Formula; Symmetry; Case; Theory; Remark; Highest zone-center phonon [cm⁻¹]; lab value
PtSSe; #12; ε_biax = +1.2% in the (100) plane; rev-vdW-DF2; without LO-TO splitting; 323; -
ZrIrCoAl; #216; -; HSE06 hybrid DFT; without LO-TO splitting; 280; -
Ru2NiAl3; #164; ε_biax = +3% in the (0001) plane; r2SCAN meta-GGA; without LO-TO splitting; 375; -
AuGeBi; P3m1; -; HSE06 hybrid DFT; without LO-TO splitting; 167; -
Mg2GeO4; Fd-3m; +3% uniaxial strain along [001]; BLYP; without LO-TO splitting; 689; unstrained Mg2GeO4 (Fd-3m): highest zone-centre phonon 777 cm⁻¹ (powder, Raman)
Zr3Rh6Fe2Co; #12; -; PET-OMat-S (machine-learned potential); "not the ground state; without LO-TO splitting"; 231; -
LiAgCu; #44; -; DFT (PBEsol); without LO-TO splitting; 386; -
PbO2 (plumbic oxide); #141; ε_biax = -3% in the (100) plane; r2SCAN meta-GGA; without LO-TO splitting; 708; unstrained PbO2 (P42/mnm): highest zone-centre phonon 653 cm⁻¹ (Raman)
LaRhF6; #148; -; r2SCAN meta-GGA; "doubtful: it relaxed to a cell whose proportions differ from the given one's by over 8%; without LO-TO splitting"; 576; -
Rh2AuAl; #123; -; DFT (PBEsol); without LO-TO splitting; 253; -
BeLiVO4; #82; ε_biax = +0.75% in the (100) plane; DFT (PBEsol); without LO-TO splitting; 874; -
NbN (niobium(III) nitride); #221; -; DFT (PBEsol); without LO-TO splitting; 528; -
ordered ZnSe0.25Te0.75; #123; -; HISS; without LO-TO splitting; 149; -
löllingite (iron diarsenide); -; at 4 GPa; DFT (PBEsol); without LO-TO splitting; 357; -
NbAu2; #191; at 8 GPa; DFT-LDA; without LO-TO splitting; 206; -
B3GaP4; #156; -; GFN1-xTB (tight binding); without LO-TO splitting; 729; -